Calculated properties

Q: What does DFT-PBEsol give for the Ce-Ni compound CeNi5 [P6/mmm, no. 191] (P = 12 GPa, initial space group P6/mmm)?
A: The lattice parameter along the a axis is 4.709 angstrom, the unit-cell edge length c is 3.865 angstrom, the mass density is 9.702 g/cm3, the average nearest-neighbor distance ⟨dNN⟩ is 2.418 angstrom and the shortest interatomic distance involving Ni is 2.354 angstrom.
In the lab, CeNi5 (CaCu5 type, P6/mmm) at ambient pressure shows a density of 8.75 g/cm³ (X-ray density from lattice constants). In the lab, CeNi5 (P6/mmm) at ambient pressure shows a = 4.878 Å.

Task: estimate the SevenNet-l3i5 (machine-learned potential) result for Pb4Sb2O [I4/mmm, no. 139].
Answer: ΔHf -0.2 eV per atom

Q: What does DFT-PBE give for the Fe-Ni compound FeNi [R-3m, no. 166]?
A: The net magnetization is 1.6 Bohr magnetons per atom.
When Fe0.5Ni0.5 (alloy, Fm-3m) is measured, the saturation moment per atom is 1.69 μB (experimental value quoted from Swartzendruber et al.).

Task: estimate the DFT-PBE result for the vanadium aluminum telluride V4AlTe8 [F-43m, no. 216].
Answer: net magnetization 0.5 Bohr magnetons per atom

Q: What does DFT-PBEsol give for the Al-Ag compound AlAg [R-3m, no. 166] (fixed AlCu cell)?
A: The DOS within ~0.2 eV of EF is 0.304 states/eV per atom, the avg. Fermi velocity vF is 8.467 10⁵ m/s, the orientationally averaged unscreened plasma frequency is 7.632 eV, the unscreened plasma energy in the basal plane is 7.915 eV, the Drude ħω_p (c-axis component) is 7.032 eV and the directionally averaged resistivity–mean free path product is 8.681 10⁻¹⁶ Ω m².

Q: What does DFT-PBEsol give for the Cu-Co-Pt-Ni compound CuCoPtNi [Pmmm, no. 47]?
A: The ΔHf is 0.0 eV per atom.

Task: estimate the DFT-r2SCAN result for the cadmium mercury fluoride Cd2HgF6 [P-3m1, no. 164] (remark: doubtful).
Answer: reciprocal of the direction-averaged inverse hole effective mass 2.909 m_e

Q: What does r²SCAN+rVV10 give for β-ZrNI (-0.5% biaxial strain parallel to (0001))?
A: The calculated band gap Eg is 0.9 eV.

Task: estimate the DFT-r2SCAN result for Rb4Au7Sn2 [R-3m] (-0.75% uniaxial strain along [0001]).
Answer: cell volume per atom 30 Å³/atom
As measured, unstrained Rb4Au7Sn2 (R-3m) has a volume of 29.88 Å³/atom (diffraction).

Task: estimate the PET-OMat-S (machine-learned potential) result for the cobalt boride CoB [Pnma, no. 62] (-1.2% strain applied along the [010] axis).
Answer: cell volume per atom 8 Å³/atom
Measurements on unstrained CoB (Pnma) find a volume of 7.86 Å³/atom (diffraction).

Task: estimate the LDA+U result for the copper titanium tungsten oxide Cu2TiWO6 [R3, no. 146] (remark: doubtful).
Answer: reciprocal of the direction-averaged inverse hole effective mass 3.810 m_e

Q: What does DFT-r2SCAN give for the gold thallium selenide AuTlSe2 [I-4m2, no. 119] (+1% biaxial strain parallel to (001))?
A: The cell volume per atom is 26 Å³/atom.

Task: estimate the DFT-PBE result for 14H-SiC [P3m1, no. 156].
Answer: cell volume per atom 11 Å³/atom
In the lab, SiC (P3m1) shows a volume of 10.35 Å³/atom (diffraction).

Task: estimate the r²SCAN+D3(BJ) result for WAsI [Pm, no. 6] (-4.5% biaxial (001) strain at constant perpendicular cell length).
Answer: DOS within ~0.4 eV of EF 0.440 states/eV per atom, E_strain 59.15 meV atom⁻¹ and avg. in-plane stress (+ = tension) -9.709 GPa

Q: What does LDA+U give for scacchite (MnCl2) [R-3m] (remark: not the ground state)?
A: The net magnetization is 1.7 Bohr magnetons per atom.

Q: What does MACE-MPA-0 (machine-learned potential) give for RuNiSi4 [P4/mmm] (remark: doubtful: it relaxed to a cell whose proportions differ from the given one's by over 8%)?
A: The arithmetic mean of the Voigt and Reuss shear moduli is 27.00 GPa, the E_Hill is 76.88 GPa, the C11 is 226.7 GPa, the C12 is 122.0 GPa, the C13 is 151.0 GPa and the C33 is 207.2 GPa.

Q: What does rev-vdW-DF2 give for Sn4C3Ge [P3m1, no. 156]?
A: The ΔHf is 0.8 eV per atom.

Task: estimate the MACE-MPA-0 (machine-learned potential) result for the Ti-Co-Zn compound TiCoZn2 [Fm-3m, no. 225] (remark: without LO-TO splitting).
Answer: highest Γ-point phonon frequency 252 cm^-1

Task: estimate the GFN1-xTB (tight binding) result for a sheet of WS2 (-0.75% biaxial strain in its plane).
Answer: min. optical phonon freq. at Γ (imag. as negative) 310.9 cm^-1

Q: What does PW91 give for AlBAs2 [R3m, no. 160]?
A: The min. optical phonon freq. at Γ (imag. as negative) is 90.26 cm^-1.

Q: What does DFT-PBE give for Cs2AgSbI6 [P4/mmm] (at 6 GPa)?
A: The lattice parameter along the a axis is 5.715 angstrom, the unit-cell edge length c is 11.21 angstrom, the mass density is 5.700 g/cm3, the average nearest-neighbor distance ⟨dNN⟩ is 3.030 angstrom, the d_min(Sb–first shell) is 2.851 angstrom and the distance from Sb to its farthest first-shell neighbor is 2.857 angstrom.

Task: estimate the DFT-PBEsol result for In2Ga2P3As [R3m, no. 160] (+1.5% biaxial strain parallel to (0001)).
Answer: E_strain 4.221 meV atom⁻¹ and avg. in-plane stress (+ = tension) 2.010 GPa

Task: estimate the DFT (LDA) result for face-centered cubic Cu.
Answer: cell volume per atom 11 Å³/atom
In experiments on Cu (Fm-3m), the volume is 11.81 Å³/atom (diffraction).

Q: What does CHGNet 0.3.0 (machine-learned potential) give for MgZrOs2C4 [P4mm] (+1% biaxial strain in the (110) plane)?
A: The E_strain is 2.001 meV atom⁻¹ and the avg. in-plane stress (+ = tension) is 2.649 GPa.